AgBiF4 (space group P4/mmm), (001) slab, terminated by half a layer of Ag, with 2 F beneath, from the bulk band edges by DFT (r2SCAN) → ionization potential (IP) 4.94 eV
Cu3N (copper nitride) (space group Pm-3m), (210) slab, Cu-terminated, with Cu2N beneath, from the bulk band edges by hybrid DFT (HSE06) → ionization potential (IP) 5.28 eV
calcite-type iron borate (space group R-3c), (10-11) slab, terminated by half a layer of Fe, with O beneath, from the bulk band edges by r²SCAN+U → ionization potential (IP) 8.03 eV
scheelite-type lutetium orthovanadate, (101) slab, Lu-terminated, with O beneath, from the bulk band edges by hybrid DFT (HSE06) → ionization potential (IP) 7.05 eV
In2Se5 (space group I4/m), (101) slab, Se-terminated, with In, Se and Se beneath, from the bulk band edges by hybrid DFT (HSE06) → ionization potential (IP) 6.04 eV
Ba4GeSiS8 (space group Pmc21), (010) slab, Ba-terminated, with 2 S beneath, from the bulk band edges by hybrid DFT (HSE06) → ionization potential (IP) 5.19 eV
ZrF4 (zirconium tetrafluoride) (space group P21/c), (001) slab, F-terminated, with F and Zr beneath, from the bulk band edges by hybrid DFT (HSE06) → ionization potential (IP) 12.82 eV
LaZnB5O10 (lanthanum zinc pentaborate) (space group P21/c), (10-1) slab, O-terminated, with B (out of BO2), 2 O (out of BO2) and O beneath, from the bulk band edges by DFT (r2SCAN) → ionization potential (IP) 7.71 eV
BaPuO3 (space group Pnma), (001) surface, ending in 2 O over O, from the bulk band edges by hybrid DFT (HSE06) → ionization potential (IP) 5.05 eV
MgIn2TiO6 (space group R3), (11-20) slab, O-terminated, with O and O beneath, from the bulk band edges by DFT (r2SCAN) → ionization potential (IP) 7.06 eV
Ni(VO)2(PO4)2 (space group P21/c), (010) surface, ending in P over NiO4, from the bulk band edges by r²SCAN+U → ionization potential (IP) 6.50 eV
half-Heusler YPdSb (space group F-43m), (100) slab, terminated by half a layer of Pd, with YSb beneath, from the bulk band edges by DFT (r2SCAN) → ionization potential (IP) 3.64 eV
MgFe2O4 (magnesium ferrite) (space group Imma), (110) slab, terminated by half a layer of Fe, with MgFeO4 beneath, from the bulk band edges by hybrid DFT (HSE06) → ionization potential (IP) 6.24 eV
double perovskite Ba2CaIrO6, (111) slab, terminated by half a layer of Ca, with Ba beneath, from the bulk band edges by DFT (r2SCAN) → ionization potential (IP) 2.73 eV
PBr7 (phosphorus heptabromide) (space group Pnma), (011) slab, terminated by half a layer of Br, with Br, Br, PBr, Br, Br, PBr, Br, Br, 2 Br and Br beneath, from the bulk band edges by r²SCAN+rVV10 → ionization potential (IP) 6.35 eV
CaZn2P2 (space group P-3m1), (10-11) slab, Zn-terminated, with P beneath, from the bulk band edges by DFT (r2SCAN) → ionization potential (IP) 3.94 eV; vs experiment: CaZn2P2 (P-3m1): ionisation energy 5 eV (powder, photoelectron yield spectroscopy)
Ba5Sb4 (space group Cmce), (100) slab, Sb-terminated, with 2 Ba beneath, from the bulk band edges by hybrid DFT (HSE06) → ionization potential (IP) 4.39 eV
CsN3O4 (cesium dinitramide) (space group Pca21), (010) slab, O-terminated, with O and O beneath, from the bulk band edges by DFT (r2SCAN) → ionization potential (IP) 7.10 eV
BaAg2TiS4 (space group I222), (010) slab, terminated by 2 S, with BaAg2Ti beneath, from the bulk band edges by hybrid DFT (HSE06) → ionization potential (IP) 5.49 eV
CdCN2 (space group R-3m), (10-14) surface, ending in N over CdC, from the bulk band edges by hybrid DFT (HSE06) → ionization potential (IP) 6.07 eV
AgInTeSe (space group Cc), (110) surface, ending in Ag over Te, from the bulk band edges by hybrid DFT (HSE06) → ionization potential (IP) 5.44 eV
CsNH2SO3 (cesium sulfamate) (space group P21/c), (100) slab, H-terminated, with O beneath, from the bulk band edges by hybrid DFT (HSE06) → ionization potential (IP) 7.04 eV
chalcopyrite AgInS2 (space group I-42d), (101) surface, ending in S over In, from the bulk band edges by DFT (r2SCAN) → ionization potential (IP) 5.97 eV
Cd2Ge2As3P (space group C2), (11-1) surface, ending in As over CdGe, from the bulk band edges by hybrid DFT (HSE06) → ionization potential (IP) 5.25 eV
NaNd3GeS7 (space group P63), (10-10) slab, terminated by half a layer of Na, with S beneath, from the bulk band edges by hybrid DFT (HSE06) (remark: 4f levels left out) → ionization potential (IP) 4.63 eV
K3HSe2O8 (tripotassium hydrogen diselenate) (space group C2/c), (001) slab, terminated by half a layer of K, with K and 2 O beneath, from the bulk band edges by DFT (r2SCAN) → ionization potential (IP) 6.02 eV
Sr2Cu2S3 (space group C2/m), (20-1) surface, ending in Cu over S, from the bulk band edges by hybrid DFT (HSE06) → ionization potential (IP) 4.87 eV
MnGa2Se4 (space group I-4), (001) surface, ending in half a plane of Ga over 2 Se, from the bulk band edges by hybrid DFT (HSE06) → ionization potential (IP) 6.24 eV
ZnV2O6 (zinc metavanadate) (space group Pbcn), (110) slab, O-terminated, with O and V beneath, from the bulk band edges by DFT (r2SCAN) → ionization potential (IP) 8.80 eV
Ba4Ga4SnSe12 (space group P-421c), (001) surface, ending in 2 Se over 2 Se, from the bulk band edges by r²SCAN+rVV10 → ionization potential (IP) 5.96 eV
BaZn2V2O8 (space group P-3), (10-10) slab, terminated by half a layer of Ba, with O beneath, from the bulk band edges by DFT (r2SCAN) → ionization potential (IP) 6.73 eV
perovskite lanthanum rhodate, (010) slab, terminated by half a layer of Rh, with O beneath, from the bulk band edges by hybrid DFT (HSE06) → ionization potential (IP) 6.64 eV